Task: estimate the MACE-MPA-0 (machine-learned potential) result for Ca2CdTeO6 (Fm-3m).
Answer: volume 14.0 Å³ per atom

Task: estimate the DFT (r2SCAN) result for LiSrCuF6 (P312, No. 149) (uniaxial strain ∥ [1-100]: +0.75%).
Answer: volume 13.1 Å³ per atom

Task: estimate the r2SCAN+D3(BJ)-ATM result for SrCO3 (R3m).
Answer: volume 12.6 Å³ per atom
Experimentally, SrCO3 (Pnma) has a volume of 12.84 Å³/atom (diffraction).

Task: estimate the TM result for AlInS2 (R-3m).
Answer: volume 19.8 Å³ per atom

Task: estimate the DFT (LDA) result for cristobalite-type aluminium orthophosphate (I-4, No. 82) (ε_biax = -3% in the (001) plane).
Answer: volume 14.6 Å³ per atom
As measured, unstrained AlPO4 (P3121) has a volume of 12.86 Å³/atom (diffraction).

Task: estimate the SevenNet-0 (machine-learned potential) result for Pd3Cu5 (Cmmm, No. 65).
Answer: volume 13.4 Å³ per atom

Task: estimate the hybrid DFT (HSE06) result for hcp elemental cadmium.
Answer: volume 22.0 Å³ per atom
When it is measured, the volume is 21.59 Å³/atom (diffraction).

Q: What does SCAN give for cubic antiperovskite Sr3SnO (uniaxial strain ∥ [001]: -0.8%)?
A: The volume is 27.0 Å³ per atom.

Q: What does DFT (r2SCAN) give for Pt6SiGe3 (C2/m, No. 12) (uniaxial strain ∥ [100]: +1.6%)?
A: The volume is 15.9 Å³ per atom.

Task: estimate the DFT (r2SCAN) result for VNb2Rh3 (P4/mmm).
Answer: volume 14.9 Å³ per atom

Q: What does DFT (PBEsol) give for MgZnBe2Se4 (I-4)?
A: The volume is 20.3 Å³ per atom.

Q: What does HSE12s give for ZrPdAgSn (F-43m)?
A: The volume is 18.6 Å³ per atom.

Q: What does DFT (PBEsol) give for Ga3P2As (P3m1) (+1.5% biaxial strain in the (0001) plane)?
A: The volume is 21.4 Å³ per atom.

Task: estimate the DFT (PBEsol) result for V2IrC (R3m).
Answer: volume 11.2 Å³ per atom

Task: estimate the DFT (PBEsol) result for Mg2CdS3 (Cc, No. 9).
Answer: volume 23.2 Å³ per atom

Task: estimate the hybrid DFT (HSE06) result for Ba2ScZrO6 (Fm-3m, No. 225).
Answer: volume 14.7 Å³ per atom